tin zinc sulfide (SnZnS2) [R-3m, rhombohedral], +2% uniaxial strain along [0001]
functional: rev-vdW-DF2
computed energy band gap: 0.89 eV

InF3 [R-3c], at 12 GPa
functional: PBE0@PBE
computed energy band gap: 7.37 eV
observed: InF3 (R-3c) at ambient pressure: band gap = 8.2 eV

simple cubic Sb, at 2 GPa
functional: DFT (PBE)
computed energy band gap: 0.00 eV
observed: Sb (amorphous) at ambient pressure: band gap = 0.1 eV

HfTiZr2O8 [I-42m], +1.5% biaxial strain in the (110) plane
functional: GW (G₀W₀@PBE)
computed energy band gap: 5.28 eV

hafnium silicide (HfSi) [P6_3/mmc, hexagonal], at 4.5 GPa
functional: DFT (PBE)
computed energy band gap: 0.00 eV

ordered GeS0.25Se0.75 [Pm, monoclinic], +1% biaxial strain in the (001) plane
functional: HSE06@PBE
computed energy band gap: 1.54 eV
observed: GeS0.25Se0.75 (alloy, Pnma): band gap = 1.27 eV (nanostructure, diffuse reflectance)

In2SeS [R3m]
functional: PBE+D3(BJ)
computed energy band gap: 0.50 eV

cadmium mercury zinc sulfide (CdHgZn2S4) [P3m1, trigonal], +2.4% biaxial strain in the (0001) plane
functional: PBEsol0
computed energy band gap: 2.17 eV